Simulation summary

| Formula | Space group | Case | Theory | Calculated smallest direct gap [eV] | lab value |
|---|---|---|---|---|---|
| SiO₂ (silica) | No. 46 | +0.8% equibiaxial strain in (001) | HSE06@PBE | 7.610 | unstrained SiO2 (P42/mnm): optical gap 8.75 eV (single crystal, 290 K, optical absorption threshold) |
| gallium scandium oxide GaScO₃ | No. 8 | - | DFT-PBEsol | 2.868 | - |
| MgAl₄GeN₆ | No. 8 | at the lattice parameters of MgAl₄ZrN₆ | PBE0@PBE | 4.604 | - |
| wurtzite aluminum arsenide | - | +3% (0001) biaxial strain, out-of-plane dimension fixed | GLLB-SC | 2.493 | unstrained AlAs (cubic, F-43m): smallest direct gap 2.95 eV |
| rocksalt magnesium telluride | - | - | GW (G₀W₀@PBE) | 3.183 | MgTe (F-43m): band gap 3.6 eV |
| ordered In₀.₅Al₀.₅Sb | No. 26 | - | r2SCAN0 | 2.163 | - |
| ordered AlAs₀.₅Sb₀.₅ | No. 160 | +1.5% equibiaxial strain in (0001) | PBE+D3(BJ) | 0.403 | - |
| ordered BiSbTe₁.₅Se₁.₅ | - | two-dimensional crystal, -0.8% equibiaxial in-plane strain | HSE06@PBE | 1.115 | - |
| ordered AlTe₀.₂₅Se₀.₅S₀.₂₅ | No. 156 | +0.75% equibiaxial strain in (0001) | SCAN | 1.844 | - |
| smithsonite (zinc carbonate) | - | - | HSE06@PBE | 6.898 | - |
| ordered Sn₀.₂Si₀.₈C | No. 160 | - | LAK | 3.241 | - |
| GaP (gallium phosphide) | - | - | hybrid DFT (HSE06) | 2.348 | smallest direct gap 2.9 eV (0 K) |